{"formula": "Cs2NaAlBr6", "sg": "Fm-3m, no. 225", "xc": "PET-MAD-S 1.6 (machine-learned potential)", "formation energy from the elements [eV per atom]": -1.8}
{"formula": "MgLu2GeO6", "sg": "R3", "xc": "r2SCAN+D3(BJ)-ATM", "remark": "doubtful: it includes the strain energy of another functional's geometry", "formation energy from the elements [eV per atom]": -3.1}
{"formula": "Pt5Pd", "sg": "P4/mmm", "xc": "DFT (LDA)", "remark": "doubtful: it includes the strain energy of another functional's geometry", "formation energy from the elements [eV per atom]": 0.0}
{"formula": "Ca2Os2Ge2C", "sg": "C2/m", "xc": "DFT (LDA)", "remark": "doubtful: it includes the strain energy of another functional's geometry", "formation energy from the elements [eV per atom]": -0.4}
{"formula": "TaNiCu2", "sg": "P4/mmm, no. 123", "xc": "rev-vdW-DF2", "formation energy from the elements [eV per atom]": 0.1}
{"formula": "YZr3", "sg": "Pmm2, no. 25", "xc": "DFT-PBEsol", "formation energy from the elements [eV per atom]": 0.1}
{"formula": "fluorite-type PtAl2", "sg": "Fm-3m", "xc": "OFR2", "formation energy from the elements [eV per atom]": -0.9, "expt.": "formation enthalpy -252 kJ/mol (quoted from the de Boer and Pretorius compilations)"}
{"formula": "InGa2AlSb4", "sg": "P3m1, no. 156", "xc": "DFT-PBEsol", "formation energy from the elements [eV per atom]": -0.1}
{"formula": "TiV3C4", "sg": "Pm-3m, no. 221", "xc": "hybrid DFT (HSE06)", "remark": "doubtful: it includes the strain energy of another functional's geometry", "formation energy from the elements [eV per atom]": -0.7}
{"formula": "ReNi2", "sg": "Cmcm, no. 63", "xc": "r2SCAN+rVV10", "formation energy from the elements [eV per atom]": 0.0}
{"formula": "GaSiIO6", "sg": "P312, no. 149", "xc": "SevenNet-l3i5 (machine-learned potential)", "formation energy from the elements [eV per atom]": -1.2}
{"formula": "Sr3CaO4", "sg": "P-43m, no. 215", "xc": "DFT (r2SCAN)", "formation energy from the elements [eV per atom]": -2.8}
{"formula": "Sr3As2O8", "sg": "R-3m", "xc": "DFT-PBEsol", "formation energy from the elements [eV per atom]": -2.4, "expt.": "formation enthalpy -800.7 kcal/mol (single crystal, 298 K)"}
{"formula": "Na2YKI5Br", "sg": "P1", "xc": "r2SCAN+D3(BJ)-ATM", "formation energy from the elements [eV per atom]": -1.8}
{"formula": "Be2CdZn2Se5", "sg": "R3m, no. 160", "xc": "SOGGA11", "remark": "doubtful: it includes the strain energy of another functional's geometry", "formation energy from the elements [eV per atom]": -0.6}
{"formula": "Mg2Zn4Se5Te", "sg": "P3, no. 143", "xc": "hybrid DFT (HSE06)", "formation energy from the elements [eV per atom]": -1.0}
{"formula": "V4GaGe", "sg": "P4/mmm, no. 123", "xc": "DFT (LDA)", "remark": "doubtful: it includes the strain energy of another functional's geometry", "formation energy from the elements [eV per atom]": -0.3}
{"formula": "MgZrAuAg", "sg": "F-43m, no. 216", "xc": "SevenNet-0 (machine-learned potential)", "formation energy from the elements [eV per atom]": -0.4}
{"formula": "Pd3IrGeSi3", "sg": "R3, no. 146", "xc": "PET-OMat-S (machine-learned potential)", "formation energy from the elements [eV per atom]": -0.4}
{"formula": "Ti2S3Se", "sg": "C2/m, no. 12", "xc": "vdW-DF-C09", "remark": "doubtful: it includes the strain energy of another functional's geometry", "formation energy from the elements [eV per atom]": -1.5}
{"formula": "RhPtSi", "sg": "F-43m", "xc": "DFT (r2SCAN)", "formation energy from the elements [eV per atom]": -0.9}
{"formula": "RbNaS", "sg": "P-6m2, no. 187", "xc": "MACE-MPA-0 (machine-learned potential)", "formation energy from the elements [eV per atom]": -1.0}
{"formula": "W2NiPt", "sg": "Pmmm, no. 47", "xc": "DFT-PBEsol", "formation energy from the elements [eV per atom]": -0.1}
{"formula": "InSiP", "sg": "R3m", "xc": "TM", "remark": "doubtful: it includes the strain energy of another functional's geometry", "formation energy from the elements [eV per atom]": 0.0}